As measured, LaCuO3 (P4/mmm) has a volume of 11.59 Å³/atom (diffraction).
Q: What does LDA give for LaCuO$_{3}$ (space group Ama2)?
A: The mean atomic volume is 13.3 Å^3/atom.

Q: What does r2SCAN give for ordered Rb$_{0.5}$Na$_{0.5}$ZnSb (space group P-3m1)?
A: The mean atomic volume is 29.5 Å^3/atom.

Q: What does PBEsol give for HfNbC (space group R3m)?
A: The mean atomic volume is 14.8 Å^3/atom.

Task: estimate the HSE06 result for delafossite PdCoO$_{2}$ (space group R-3m) (uniaxial [1-100] strain of -0.75%).
Answer: mean atomic volume 10.1 Å^3/atom

Task: estimate the r²SCAN-L result for LaY$_{2}$NC$_{2}$ (space group P-3m1) (+2% (0001) biaxial strain).
Answer: mean atomic volume 17.4 Å^3/atom

In experiments on NiO (Fm-3m), the volume is 9.12 Å³/atom (diffraction).
Q: What does HSE06 give for NiO (space group R-3m)?
A: The mean atomic volume is 9.1 Å^3/atom.

Q: What does SevenNet-0 (machine-learned potential) give for InGa$_{3}$NAs$_{3}$ (space group Pm) (+3% (010) biaxial strain)?
A: The mean atomic volume is 22.5 Å^3/atom.

Q: What does HSE12s+SOC give for Ba$_{2}$TlSbO$_{6}$ (space group I4/m)?
A: The mean atomic volume is 14.5 Å^3/atom.